First-principles data

With DFT-LDA, we obtain for Ba3CdO4 in No. 65 (at the lattice parameters of Ba3SrO4) (remark: doubtful) a directionally averaged hole effective mass (harmonic mean) of 0.923 m0.
Calculations on ilmenite-type AgSbO3 with r2SCANh yield a computed minimum direct band gap of 1.446 eV. Experimentally, AgSbO3 (Fd-3m) has an optical gap of 2.3 eV (at room temperature, by spectroscopic ellipsometry, on a polished pressed pellet).
With EAM (force field), we obtain for TiPt7 in No. 187 (remark: without LO-TO splitting) a highest phonon wavenumber at q = 0 (without LO–TO splitting) of 255 cm-1.
With DFT (r2SCAN), we obtain for Ni2Cu4Al9 in P-3m1 an average volume per atom of 14.1 A^3/atom.
Calculations on Mg4IrPtAl2 in P-6m2 (-1% biaxial strain in the (0001) plane) with DFT (r2SCAN) yield a length of lattice vector a of 4.279 angstrom, a c lattice constant of 8.730 angstrom, a D_calc of 6.459 g/cm3, a mean nearest-neighbour (NN) spacing of 2.658 angstrom, a d_min(Pt–first shell) of 2.471 angstrom and a longest Pt–X distance (X = first-shell neighbor) of 2.471 angstrom.
Calculations on Sr2UZnO6 in No. 225 with hybrid DFT (HSE06) (remark: doubtful: it includes the strain energy of another functional's geometry) yield a formation energy from the elements of -2.89 eV per atom.
Calculations on Sr2HfPtO6 in No. 12 (at 5 GPa) with hybrid DFT (HSE06) yield an average volume per atom of 12.5 A^3/atom.
With r2SCAN+rVV10, we obtain for CO2-III in Cmce (at 2 GPa) an average volume per atom of 11.7 A^3/atom. When CO2 (Pa-3) at ambient pressure is measured, the volume is 14.82 Å³/atom (150 K, diffraction).